Simulation summary

formula & case & theory & volume per atom [A^3/atom] & experimental value \\
\hline
Mo & at 4 gigapascals & PBEsol & 15 & Mo (Im-3m) at ambient pressure: volume = 15.58 Å³/atom (diffraction) \\